Simulation summary

Crystal  Space group  Functional  Remark  Result  experiment
CuAu-ordered GaAlAs2  P-4m2  PBEsol on HSE06 bands+SOC  -  μh in the basal plane at room temperature 224.8 cm2/V·s; hole mobility parallel to c at room temperature 229.7 cm2/V·s; longitudinal hole mobility μh (along the stress, T = 300 K) 229.7 cm2/V·s; mean transverse hole mobility μh (⊥ loading axis, T = 300 K) 224.8 cm2/V·s  -
ScAl2N3  I-4m2  PBEsol on HSE06 bands+SOC  -  μh in the basal plane at room temperature 18.57 cm2/V·s; hole mobility parallel to c at room temperature 26.84 cm2/V·s; longitudinal hole mobility μh (along the stress, T = 300 K) 18.57 cm2/V·s; mean transverse hole mobility μh (⊥ loading axis, T = 300 K) 22.70 cm2/V·s  -
BeZnS2  P-4m2  PBEsol on HSE06 bands+SOC  doubtful  μh in the basal plane at room temperature 85.93 cm2/V·s; hole mobility parallel to c at room temperature 90.56 cm2/V·s; longitudinal hole mobility μh (along the stress, T = 300 K) 90.56 cm2/V·s; mean transverse hole mobility μh (⊥ loading axis, T = 300 K) 85.93 cm2/V·s  -
delafossite AgInO2  -  PBEsol on HSE06 bands+SOC  doubtful  μh in the basal plane at room temperature 18.35 cm2/V·s; hole mobility parallel to c at room temperature 14.20 cm2/V·s; mean in-plane hole mobility at room temperature (plane of strain) 18.35 cm2/V·s; μh (300 K, perpendicular to the strained plane) 14.20 cm2/V·s  -
wurtzite BP  P63mc  PBEsol on HSE06 bands+SOC  doubtful  μh in the basal plane at room temperature 2085 cm2/V·s; mean in-plane hole mobility at room temperature (plane of strain) 1862 cm2/V·s; μh (300 K, perpendicular to the strained plane) 2085 cm2/V·s  BP (F-43m): hole mobility 70 cm²/(V s) (300 K), hole mobility 500 cm²/(V s) (1e+18 carriers per cm³, 295 K)
SrGaGeH  P3m1  PBEsol on HSE06 bands+SOC  -  μh in the basal plane at room temperature 429.2 cm2/V·s; hole mobility parallel to c at room temperature 218.5 cm2/V·s; mean in-plane hole mobility at room temperature (plane of strain) 429.2 cm2/V·s; μh (300 K, perpendicular to the strained plane) 218.5 cm2/V·s  -
GeSiC2  P-6m2  PBEsol on HSE06 bands+SOC  -  μh in the basal plane at room temperature 67.25 cm2/V·s; hole mobility parallel to c at room temperature 16.79 cm2/V·s; longitudinal hole mobility μh (along the stress, T = 300 K) 67.25 cm2/V·s; mean transverse hole mobility μh (⊥ loading axis, T = 300 K) 42.02 cm2/V·s  -
GaAlN2  R-3m  PBEsol on HSE06 bands+SOC  -  μh in the basal plane at room temperature 40.35 cm2/V·s; hole mobility parallel to c at room temperature 46.74 cm2/V·s; longitudinal hole mobility μh (along the stress, T = 300 K) 46.74 cm2/V·s; mean transverse hole mobility μh (⊥ loading axis, T = 300 K) 40.35 cm2/V·s  Al0.5Ga0.5N (alloy, wurtzite, P63mc): hole mobility 2.7 cm²/(V s) (film, 2.2e+17 carriers per cm³, p-type, Mg-doped, on AlN/sapphire template)
AlB2N2P  P3m1  PBEsol on HSE06 bands+SOC  -  μh in the basal plane at room temperature 123.0 cm2/V·s; hole mobility parallel to c at room temperature 1.049 cm2/V·s; mean in-plane hole mobility at room temperature (plane of strain) 123.0 cm2/V·s; μh (300 K, perpendicular to the strained plane) 1.049 cm2/V·s  -
SiC  P-6m2  PBEsol on HSE06 bands+SOC  -  μh in the basal plane at room temperature 78.45 cm2/V·s; hole mobility parallel to c at room temperature 33.37 cm2/V·s; mean in-plane hole mobility at room temperature (plane of strain) 78.45 cm2/V·s; μh (300 K, perpendicular to the strained plane) 33.37 cm2/V·s  SiC (4H, P63mc): hole mobility 120 cm²/(V s) (in the basal plane, 298 K), hole mobility 120 cm²/(V s) (along c, 298 K); SiC (6H, P63mc): hole mobility 40 cm²/(V s) (300 K, drift mobility)
GaN  -  PBEsol on HSE06 bands+SOC  -  μh in the basal plane at room temperature 64.78 cm2/V·s; hole mobility parallel to c at room temperature 49.14 cm2/V·s; mean in-plane hole mobility at room temperature (plane of strain) 56.96 cm2/V·s; μh (300 K, perpendicular to the strained plane) 64.78 cm2/V·s  hole mobility 10 cm²/(V s), hole mobility 0.001 m²/(V s) (298 K, low field)
GaAl2N3  P3m1  PBEsol on HSE06 bands+SOC  -  μh in the basal plane at room temperature 46.14 cm2/V·s; hole mobility parallel to c at room temperature 2.390 cm2/V·s; mean in-plane hole mobility at room temperature (plane of strain) 46.14 cm2/V·s; μh (300 K, perpendicular to the strained plane) 2.390 cm2/V·s  -
Li2ZrN2  P-3m1  PBEsol on HSE06 bands+SOC  -  μh in the basal plane at room temperature 104.4 cm2/V·s; hole mobility parallel to c at room temperature 26.22 cm2/V·s; mean in-plane hole mobility at room temperature (plane of strain) 104.4 cm2/V·s; μh (300 K, perpendicular to the strained plane) 26.22 cm2/V·s  -
ordered Sc0.5In0.5N  R3m  PBEsol on HSE06 bands+SOC  -  μh in the basal plane at room temperature 36.38 cm2/V·s; hole mobility parallel to c at room temperature 4.982 cm2/V·s; longitudinal hole mobility μh (along the stress, T = 300 K) 36.38 cm2/V·s; mean transverse hole mobility μh (⊥ loading axis, T = 300 K) 20.68 cm2/V·s  -